Computed values

formula & symmetry & system & measured & theory & result \\
\hline
Pt4Sn3Sb2Se3 & R3 & - & - & r2SCAN & ρ 10.38 g cm⁻³; formation energy with respect to competing phases 14 meV atom⁻¹; E$_{coh}$ 4.36 eV/atom \\
Sc$_3$ReC$_4$ & Immm & - & - & PBE & ρ 6.55 g cm⁻³; formation energy with respect to competing phases 68 meV atom⁻¹; E$_{coh}$ 6.88 eV/atom; N(E$_F$) 0.18 per eV per atom \\
BaI2 & R3m & - & BaI2 (Pnma): volume 42.18 Å³/atom (diffraction) & r2SCAN+rVV10 & volume per atom 49.7 Å^3/atom \\
K2NaP & Cmcm & element: Na & - & PBEsol, harmonic & lowest optical phonon frequency at Γ (PBEsol, negative if imaginary) 54 cm-1; highest Γ-point phonon frequency without LO-TO splitting (PBEsol) 292 cm-1; lowest phonon frequency at cell-doubling q-points (PBEsol, negative if imaginary) 37 cm-1; largest imaginary phonon frequency from PBEsol (shown as negative, 0 if none) 0 cm-1; highest phonon frequency calculated with PBEsol 302 cm-1; centroid of the PBEsol phonon density of states 118 cm-1 \\
WO$_2$I$_2$ & I4/mmm & - & - & rev-vdW-DF2 & volume per atom 24.7 Å^3/atom \\
InCr$_3$S$_6$ & C2/m & - & - & r2SCAN+rVV10 & volume per atom 18.8 Å^3/atom \\
ordered Mg$_{0.5}$Cd$_{0.5}$Cl$_2$ & R$\bar{3}$m & - & - & r2SCAN & effective hole mass m$_h$* along the direction of largest mass 9.09 m0; vertical energy spacing from the valence band edge to the next band below 0.00 eV; smallest splitting between the lowest and next conduction bands near the conduction band minimum 1.77 eV; closest approach in energy of the top valence band to the next lower band around the VBM 0.00 eV; r²SCAN mean in-plane hole mass 4.22 m0 \\
KBa$_2$SbS$_4$ & Cm & - & - & r2SCAN+rVV10 & heat of formation -1.66 eV/atom \\
HgTaS$_2$ & P$\bar{6}$m2 & - & - & r2SCAN, for the best-conducting or the mean polarisation & energy ħω_pl of the lowest plasma resonance (highest-conductivity or mean polarisation) 1.24 eV \\
Na$_2$PdCuH$_6$ & Fm$\bar{3}$m & - & - & r2SCAN & net spin moment 0.00 μB per atom \\
Sc$_2$HgC & R$\bar{3}$m & - & - & PBEsol & volume per atom 17.5 Å^3/atom \\
CrSbS$_3$ & Pnma & - & - & r2SCAN & ρ 4.29 g cm⁻³; formation energy with respect to competing phases -19 meV atom⁻¹; E$_{coh}$ 3.66 eV/atom \\
Y$_2$PBr$_2$ & P$\bar{3}$m1 & - & - & optB86b-vdW & volume per atom 26.6 Å^3/atom \\
NaSn2(AsO4)3 & R-3c & - & - & r2SCAN+rVV10 & volume per atom 14.7 Å^3/atom \\
Ag$_2$AlBS$_4$ & I$\bar{4}$ & - & - & PBEsol & net spin moment 0.00 μB per atom \\
TlPb$_2$YTe$_4$ & P2/m & - & - & r2SCAN+rVV10 & heat of formation -0.81 eV/atom \\